First-principles data

| formula | symmetry | case | functional | remark | volume per atom [Å³/atom] | expt. |
|---|---|---|---|---|---|---|
| Pb2Ge3SeTe4 | Imm2 | - | r²SCAN+rVV10 | - | 30 | - |
| Ba2GaNbO6 | Fm-3m | - | GGA-PBEsol | - | 13 | - |
| Li2O | Fm-3m | - | PBEsol0 | - | 8 | volume = 8.19 Å³/atom (diffraction) |
| zirconium orthosilicate | I-4m2 | - | rSCAN | - | 11 | ZrSiO4 (I41/amd): volume = 10.91 Å³/atom (diffraction) |
| D019 WCo3 | P63/mmc | -2% strain applied along the [0001] axis | PET-OMat-S (machine-learned potential) | - | 11 | unstrained WCo3 (P63/mmc): volume = 11.69 Å³/atom (diffraction) |
| sodium zirconium chloride | R-3 | - | DFT-LDA | - | 24 | - |
| ZnHfO3 | R-3 | - | SevenNet-l3i5 (machine-learned potential) | - | 12 | - |
| HgBe4S2Te3 | R3m | - | MACE-MPA-0 (machine-learned potential) | doubtful: it relaxed to a cell whose proportions differ from the given one's by over 8% | 21 | - |